DFT results

Br (C2/m), P = 2 GPa by r2SCAN+rVV10 → V/N 29.0 Å³ per atom [measured: Br (Cmce) at ambient pressure: volume 32.57 Å³/atom (123 K, diffraction)]
NaTaO3 (Pm-3m), on the lattice of NaUO3 by r2SCAN (remark: doubtful) → hole effective mass (harmonic mean over directions) 1.902 m0
BaCu3O4 (Cmmm), +1.5% uniaxial strain along [001] by PBEsol (remark: doubtful) → maximum spin magnetic moment on a single atom 0.177 μ_B, energy difference ΔE with respect to the unstrained lattice 0.378 meV/atom
Ba2MgHgO4 (P2/m) by HSE06 → theoretical E_g^dir 3.283 eV
PbZrN2 (R-3m), in the unit cell of CaZrN2 by PBEsol → G_H 122.5 GPa, E_Hill 317.1 GPa, elastic modulus C11 407.8 GPa, elastic modulus C12 139.2 GPa, elastic modulus C13 200.5 GPa, elastic modulus C33 422.3 GPa
Mn6Te5S (R32) by PBEsol+SOC (remark: not the ground state) → net spin moment 1.78 μB per atom
MoSe3 (P6322) by mTASK (remark: doubtful: the cell's symmetry or starting geometry may have kept it from a lower structure) → theoretical bandgap 0.00 eV
NbMoF6 (Fm-3m) by PET-OMat-S (machine-learned potential) → V/N 18.4 Å³ per atom
Fe7Ni3 (C2/m), -1% [001] uniaxial strain by HSE06 → net spin moment 2.25 μB per atom [measured: unstrained Fe0.7Ni0.3 (alloy): saturation moment per atom 2.272 μB (2 K, mean moment, mainly bcc with minor fcc before annealing)]
CaInCl3 (R3m) by PBEsol (remark: without LO-TO splitting) → highest Γ-point phonon frequency 266 cm^-1
NaNbO3 (P4mm) by RS-DDH → theoretical E_g^dir 4.346 eV [measured: NaNbO3 (Pbcm): smallest direct gap 4.45 eV (295 K, spectroscopic ellipsometry)]
Zr4InGaC2 (R-3m) by PET-MAD-S 1.6 (machine-learned potential) → heat of formation -0.85 eV per atom
NpI3 (P63/m) by PET-OMat-S+D3(BJ) (machine-learned potential) (remark: not the ground state) → heat of formation -1.10 eV per atom [measured: NpI3 (Cmcm): formation enthalpy -120 kcal/mol (298 K)]
Ru4CoAu4 (I4/mmm), -3.6% biaxial strain in the (100) plane by PBEsol → V/N 14.4 Å³ per atom
Al5GaP5As (Pmm2) by SCAN+rVV10 → hole effective mass (harmonic mean over directions) 0.356 m0
PbCd2ZnSe4 (P1), ordering with P1 symmetry, 54% of pairs unlike by PBEsol → heat of formation -0.49 eV per atom